First-principles data

rev-vdW-DF2 predicts that germanium(IV) iodide (I-43m) has a net magnetic moment of 0.00 μB/atom. GGA-PBE gives yttrium oxytungstate (C2/c) a volume of 13.2 Å³/atom. Measurements on Y2WO6 (P212121) find a volume of 13.01 Å³/atom (diffraction). r²SCAN gives LiSiBO4 (P3121) a density of 2.63 g/cm³, an energy above competing phases of 51 meV/atom and a cohesive energy of 6.12 eV/atom. r²SCAN gives Ni3Ge2P (Cmcm) a density of 7.37 g/cm³, an energy above competing phases of 16 meV/atom, a cohesive energy of 4.51 eV/atom and a states at Fermi level of 0.48 per eV per atom. HSE06+D3 predicts that Li4NbS2Cl3 (R3m) has a calculated least direct gap of 1.85 eV, a density of 3.26 g/cm³ and an energy above competing phases of 31 meV/atom. r2SCAN+rVV10 gives 1T-palladium disulfide (P-3m1) a calculated excess of a free layer's least direct gap over its band gap of 0.27 eV, a depth of a free layer's highest filled level below the vacuum's of 6.56 eV, a step in the vacuum level across a free layer of 0.00 eV, a calculated excess of a free layer's band gap over the crystal's of 1.36 eV and a net moment of a free layer of 0 μB per nm². r2SCAN+U gives MnPtF6 (R-3) a density of 5.72 g/cm³ and an energy above competing phases of -39 meV/atom. In the lab, it shows a density of 5.64 g/cm³ (LiSbF6 type, powder). r²SCAN gives LiFe2SbO6 (Pmn21) a formation energy of -1.74 eV/atom. r2SCAN+rVV10 predicts that Ba2BiCrO6 (Fm-3m) has a formation energy of -2.33 eV/atom. HSE06+D3 gives Sr3PbI4F4 (P4mm) a calculated least direct gap of 3.46 eV, a density of 5.79 g/cm³ and an energy above competing phases of 46 meV/atom. r²SCAN predicts that Na5TlS4 (Pmn21) has a net magnetic moment of 0.00 μB/atom. r²SCAN predicts that K2V(CN2)2N (Cmm2) has a density of 2.16 g/cm³, an energy above competing phases of 175 meV/atom and a cohesive energy of 4.95 eV/atom. GGA-PBE gives HfTaC2 (R-3m) a net magnetic moment of 0.00 μB/atom. r²SCAN gives Hf2Co5NiB2 (P4/mbm) (remark: the magnetic order is undecided) a net magnetic moment of 0.16 μB/atom. r²SCAN gives Bi2SnO5 (C2/c) a density of 8.54 g/cm³ and a cohesive energy of 4.15 eV/atom. r²SCAN gives MgMnNi6 (Fm-3m) a formation energy of -0.11 eV/atom.